According to DFT-r2SCAN, LuS₂ (C2/m) (remark: without LO-TO splitting) has a highest-frequency Γ mode without LO–TO splitting of 525 cm-1.
According to DFT-r2SCAN, CsRb₃Se₂ (P4̄m2) (on the lattice of CsRb3S2) (remark: without LO-TO splitting) has a highest-frequency Γ mode without LO–TO splitting of 125 cm-1.
According to DFT-PBEsol, Ba3CaFe2Se9 (P3m1) (remark: not the ground state; without LO-TO splitting) has a highest-frequency Γ mode without LO–TO splitting of 255 cm-1.
At the DFT-PBEsol level, N₂Zr₃ (R3̄m) (+2.4% uniaxial strain along [1-100]) (remark: without LO-TO splitting) shows a highest-frequency Γ mode without LO–TO splitting of 486 cm-1.
At the DFT-PBEsol level, Ba₃Bi₂FeO₉ (P3̄m1) (at 3 GPa) (remark: without LO-TO splitting) shows a highest-frequency Γ mode without LO–TO splitting of 553 cm-1.
At the DFT-PBEsol level, BaCu₂Ge₂La (P4mm) (remark: without LO-TO splitting) shows a highest-frequency Γ mode without LO–TO splitting of 200 cm-1.
At the DFT-PBEsol level, CsCl-type potassium hydride (Pm3̄m) (-1.2% biaxial strain in the (001) plane) (remark: without LO-TO splitting) shows a highest-frequency Γ mode without LO–TO splitting of 450 cm-1.
At the DFT-r2SCAN level, F₆InSb (C2/m) (remark: without LO-TO splitting) shows a highest-frequency Γ mode without LO–TO splitting of 553 cm-1.
At the PET-MAD-S 1.6 (machine-learned potential) level, AgF₆Te (Fm3̄m) (remark: without LO-TO splitting) shows a highest-frequency Γ mode without LO–TO splitting of 453 cm-1.
According to MACE-MPA-0 (machine-learned potential), CIr (P6₃/mmc) (remark: without LO-TO splitting) has a highest-frequency Γ mode without LO–TO splitting of 137 cm-1.
At the CHGNet 0.3.0 (machine-learned potential) level, cubic BaO₃Os (at 16 GPa) (remark: without LO-TO splitting) shows a highest-frequency Γ mode without LO–TO splitting of 585 cm-1.
At the Stillinger-Weber (force field) level, CdS₄Se₄Zn₇ (P3m1) (remark: without LO-TO splitting) shows a highest-frequency Γ mode without LO–TO splitting of 454 cm-1.
According to rVV10, CdPb₃SSe₃ (Imm2) (-0.5% biaxial strain in the (001) plane) (remark: without LO-TO splitting) has a highest-frequency Γ mode without LO–TO splitting of 200 cm-1.
According to r2SCAN+D4, calcium peroxide (C2/c) (+3% uniaxial strain along [010]) (remark: without LO-TO splitting) has a highest-frequency Γ mode without LO–TO splitting of 894 cm-1.
At the MACE-MPA-0 (machine-learned potential) level, Se₃Ta₂ (P2₁/m) (+2.4% biaxial strain in the (100) plane, other dimensions held) (remark: without LO-TO splitting) shows a highest-frequency Γ mode without LO–TO splitting of 236 cm-1.
According to DFT-r2SCAN, Mg₃O₈Ta₂ (R3̄m) (remark: without LO-TO splitting) has a highest-frequency Γ mode without LO–TO splitting of 885 cm-1.
As measured, LiI (Fm-3m) has a highest zone-centre phonon of 144 cm⁻¹ (film, far-infrared transmission). According to DFT-PBEsol, hexagonal lithium iodide (remark: without LO-TO splitting) has a highest-frequency Γ mode without LO–TO splitting of 308 cm-1.
At the N12 level, AgAlS₄Si (I4̄) (-0.5% biaxial strain in the (001) plane) (remark: without LO-TO splitting) shows a highest-frequency Γ mode without LO–TO splitting of 532 cm-1.
Measurements on unstrained CuGaSe2 (I-42d) find a highest zone-centre phonon of 257 cm⁻¹ (polarised infrared reflectivity). At the HISS level, chalcopyrite copper gallium diselenide (+1% biaxial strain in the (100) plane, other dimensions held) (remark: without LO-TO splitting) shows a highest-frequency Γ mode without LO–TO splitting of 251 cm-1.
At the DFT-PBEsol level, GaRuZn (Pmmm) (remark: without LO-TO splitting) shows a highest-frequency Γ mode without LO–TO splitting of 305 cm-1.
According to DFT-r2SCAN, AlIn₄P₃Sb₂ (Imm2) (at 2 GPa) (remark: without LO-TO splitting) has a highest-frequency Γ mode without LO–TO splitting of 375 cm-1.
According to DFT-HSE06, AlHg₂ (P2₁/m) (on the lattice of Ag2Al) (remark: without LO-TO splitting) has a highest-frequency Γ mode without LO–TO splitting of 365 cm-1.
At the DFT-PBEsol level, AgAsO₃ (C2/m) (remark: without LO-TO splitting) shows a highest-frequency Γ mode without LO–TO splitting of 706 cm-1.
According to DFT-r2SCAN, Co₂GaGe (Fm3̄m) (+1.5% biaxial strain in the (001) plane) (remark: without LO-TO splitting) has a highest-frequency Γ mode without LO–TO splitting of 215 cm-1.
At the PET-OMat-S (machine-learned potential) level, Ge₂HfO₈Pb (P2/m) (remark: without LO-TO splitting) shows a highest-frequency Γ mode without LO–TO splitting of 756 cm-1.
According to DFT-r2SCAN, InSnTi₆ (P6̄m2) (remark: without LO-TO splitting) has a highest-frequency Γ mode without LO–TO splitting of 273 cm-1.
In experiments on CdS (F-43m), the highest zone-centre phonon is 246 cm⁻¹ (film, 4.1 nm, 100 K, in situ resonant Raman). According to DFT-r2SCAN, cadmium sulfide (P4₂/mnm) (remark: without LO-TO splitting) has a highest-frequency Γ mode without LO–TO splitting of 314 cm-1.
At the DFT-PBEsol level, TiSn3C4 (R3m) (remark: without LO-TO splitting) shows a highest-frequency Γ mode without LO–TO splitting of 713 cm-1.
According to PET-OMat-S (machine-learned potential), As₂Li₂MgZn (P4̄m2) (remark: without LO-TO splitting) has a highest-frequency Γ mode without LO–TO splitting of 391 cm-1.
According to DFT-PBEsol, As₂Be₂LiNa (P3̄m1) (remark: without LO-TO splitting) has a highest-frequency Γ mode without LO–TO splitting of 599 cm-1.
According to HSEsol, C54 titanium digermanide (Fddd) (remark: without LO-TO splitting) has a highest-frequency Γ mode without LO–TO splitting of 330 cm-1.
According to DFT-r2SCAN, Ag₃CuS₂ (R3̄m) (remark: without LO-TO splitting) has a highest-frequency Γ mode without LO–TO splitting of 430 cm-1.